Formula  Symmetry  System  Functional  Remark  Result  measured
Pd5AgP  P4/mmm  -  DFT-r2SCAN  -  mean imaginary relative permittivity ε″ due to interband transitions in the 800–2500 nm range 34.7; spectrally averaged (700–1350 nm) volume-normalised absorption of a small nanosphere in water 5.1 μm² per μm³; spectrally averaged (400–700 nm) volume-normalised absorption of a small nanosphere in water 17.7 μm² per μm³  -
CaSb2  P21/m  -  anisotropic Eliashberg theory in PBEsol  -  Tc (aniso. Eliashberg) 1.8 K  superconducting temperature = 1.52 K (by heat capacity, on a single crystal)
rhombohedral NaSmSe2  No. 166  -  DFT-HSE06  4f levels left out  calculated energy band gap 2.52 eV  -
monoclinic PbLaAlS4  No. 4  wavelength: 1550  at 1550 nm, r2SCAN carried to HSE06's gap by Miller's rule  -  maximum phase-matched effective nonlinear coefficient at 1550 nm 15.09 pm/V; phase-matched second-harmonic figure of merit d_eff²/n³ at a fundamental wavelength of 1550 nm 14.84 pm²/V²; powder d_eff (λ = 1550 nm) 12.90 pm/V; maximum SHG coefficient d for parallel pump and harmonic polarizations at 1550 nm 17.41 pm/V  -
PbSnS3  Pnma  temperature: 300  PET-MAD, anharmonic (SCPH), static frequency at 300 K, on a structure that the potential relaxed and DFT didn't  -  static-limit frequency of the softest q = 0 optical phonon at 300 K from SCPH with a machine-learned force field 27 cm⁻¹  -
monoclinic ZrS3  No. 11  -  r2SCAN+rVV10  -  volume 20.9 Å^3/atom  -
tetragonal Cs2NiO2  No. 139  -  DFT-HSE06  -  calculated minimum direct band gap 4.22 eV  -
monoclinic W2O3(BO3)2  No. 7  -  DFT-r2SCAN  -  formation energy per atom -2.35 eV per atom  -
cubic CaSn3  No. 221  -  DFT-PBEsol  -  ρel-ph (T = 300 K, lowest-resistivity direction) 17.37 μΩ-cm; resistivity anisotropy ρ_max/ρ_min 1.00; electron-phonon resistivity at 77 K in the Ziman approximation 3.63 μΩ-cm; phonon-limited TCR at 300 K 0.344 % per K; τ_Drude(300 K) 11.2 fs; plasma frequency (PBEsol) 5.01 eV  -
orthorhombic Cs2ThSe3  No. 63  -  DFT-r2SCAN  -  formation energy per atom -1.75 eV per atom  -
La2Ir3Ge4  Cmcm  -  a learned potential, at 300 K with vibrations, on a structure that the potential relaxed and DFT didn't  -  volume at 300 K from a machine-learned potential including vibrational effects 19.42 Å^3/atom  -
Na6Li2Hg  P4/nmm  -  r2SCAN, for the best-conducting or the mean polarisation  -  lowest plasmon energy ħω_p (highest-conductivity or averaged polarization) 6.78 eV  -